Calculated properties

AgGaSe2 [P3m1] / MACE-MPA-0 (machine-learned potential) / volume per atom 26.6 A^3/atom; vs measured: AgGaSe2 (I-42d): volume = 24.26 Å³/atom (diffraction)
Mg4GeSiO8 [#156], +1.6% uniaxial strain along [0001], other dimensions held / r²SCAN / nearest-neighbor distance averaged over all atoms 1.810 angstrom / shortest Si–neighbor distance in the first coordination shell 1.635 angstrom / largest Si–ligand distance in the first coordination shell 1.659 angstrom
MgZnAsF [#156], at 4 GPa / SevenNet-0 (machine-learned potential) / lowest zone-centre optic mode frequency (negative when imaginary) -84.61 1/cm
IrNi3Ge2Si2 [#6], +1.5% biaxial strain in the (100) plane / PBE / volume per atom 13.9 A^3/atom
In2NP [#26], +2% uniaxial strain along [100] / SevenNet-l3i5+D3(BJ) (machine-learned potential) / lowest zone-centre optic mode frequency (negative when imaginary) 58.86 1/cm
PbF4 (lead tetrafluoride), two-dimensional structure / PBE / average electron effective mass 1.05 m_0
Nb3WMo3 [#160], +3% biaxial strain in the (0001) plane, other dimensions held / r²SCAN / nearest-neighbor distance averaged over all atoms 2.735 angstrom / shortest Nb–neighbor distance in the first coordination shell 2.748 angstrom / largest Nb–ligand distance in the first coordination shell 3.169 angstrom
BiVC2 [#160] / PBE+D3(BJ) / formation energy per atom 0.92 eV per atom
Hf2ZrBC2 [#156], -1% uniaxial strain along [0001] / PBE / a 3.325 angstrom / lattice constant c 8.231 angstrom / D_calc 10.18 g/cc / nearest-neighbor distance averaged over all atoms 2.339 angstrom / shortest C–neighbor distance in the first coordination shell 2.311 angstrom / largest C–ligand distance in the first coordination shell 2.339 angstrom
Hf2ZrTiO8 [#6], -0.8% biaxial strain in the (001) plane / PBEsol / volume per atom 10.9 A^3/atom
CeOS [F-43m] / PBE / lowest zone-centre optic mode frequency (negative when imaginary) 116.0 1/cm
TiRu2NbO8 [#65] / PBEsol (remark: doubtful) / formation energy per atom -1.97 eV per atom
WMo6C7 [#8], -1% biaxial strain in the (100) plane / PET-OMat-S (machine-learned potential) / energy difference ΔE with respect to the unstrained lattice 4.849 meV/atom / mean in-plane stress (negative in compression) -7.468 GPa
Mg2GeTiO6 [#123] / rigid-ion Morse (force field) / lowest zone-centre optic mode frequency (negative when imaginary) -157.4 1/cm
AlBNAs [#156] / r²SCAN / bulk modulus 159 GPa
Ti2Ag [#139], on the lattice of Zr2Ag / CHGNet 0.3.0 (machine-learned potential) (remark: doubtful: it relaxed to a cell whose proportions differ from the given one's by over 8%) / lowest zone-centre optic mode frequency (negative when imaginary) 55.34 1/cm
BaSrTi2O6 (BST50) [#25], -0.5% biaxial strain in the (100) plane / PBEsol (remark: doubtful: the cells may differ in a second way, such as a distortion that only some of them made, so their differences needn't come from the stated change) / volume per atom 12.3 A^3/atom
BaCaHf2O6 [P4/mmm] / PBEsol (remark: without LO-TO splitting) / highest Γ-point phonon frequency 830 1/cm
Sc4C2Ge [R3m], on the lattice of In4C2Ge / LDA / mean density of states in a window of roughly ±0.2 eV centred on E_F 0.829 states/eV per atom
Hf2ZrCAs [#160] / PBEsol / volume per atom 17.3 A^3/atom
S [P3221], +0.75% biaxial strain in the (0001) plane / r²SCAN+D4 / calculated electronic band gap 2.30 eV; vs measured: unstrained S (native sulfur, Fddd): band gap = 2.6 eV (approximate)
W3MoSe4Te4 [#25], +3% biaxial strain in the (010) plane, other dimensions held / PBE+D3(BJ) / calculated smallest direct gap 0.827 eV
BiTaSe4 [#187] / PBE+D3(BJ) / volume per atom 24.2 A^3/atom
elpasolite Na2LiAlH6, -2% uniaxial strain along [110] / HSE06@PBE / calculated smallest direct gap 3.866 eV